DFT results

At the EAM (force field) level, tetragonal Mg2CuAl (P4mm, #99) shows a volume per atom of 18.4 Å³ per atom.
In the lab, CdVO3 (Pnma) shows a volume of 13.39 Å³/atom (diffraction). According to r2SCAN+D3(BJ), triclinic CdVO3 (P-1, #2) (remark: doubtful) has a volume per atom of 13.5 Å³ per atom.
At the PET-OMAD-S (machine-learned potential) level, monoclinic Hg2Zn7CdS4Se6 (Cm, #8) shows a volume per atom of 22.8 Å³ per atom.
According to PET-OMat-S (machine-learned potential), hexagonal ZrFeSb (P63mc, #186) has a volume per atom of 18.6 Å³ per atom.
At the DFT-PBEsol level, TaW2 (P63/mmc) shows a volume per atom of 17.1 Å³ per atom.
According to DFT (r2SCAN), cubic CuCdBi (F-43m, #216) has a volume per atom of 22.6 Å³ per atom.
At the DFT (r2SCAN) level, Nb2AuC (Cmcm) shows a volume per atom of 15.0 Å³ per atom.
At the SevenNet-0 (machine-learned potential) level, monoclinic RbMgMnCl6 (C2, #5) (remark: doubtful) shows a volume per atom of 29.1 Å³ per atom.
At the DFT-PBEsol level, SrIrSi (P4/nmm) shows a volume per atom of 23.1 Å³ per atom.
According to MS-B86bl, rhombohedral Ta3V3RhNi (R3, #146) has a volume per atom of 14.8 Å³ per atom.
At the hybrid DFT (HSE06) level, orthorhombic Au2Cu4MgZn (C222, #21) shows a volume per atom of 14.4 Å³ per atom.
At the MACE-MPA-0 (machine-learned potential) level, Rh7Pt2 (P-31m) shows a volume per atom of 14.4 Å³ per atom.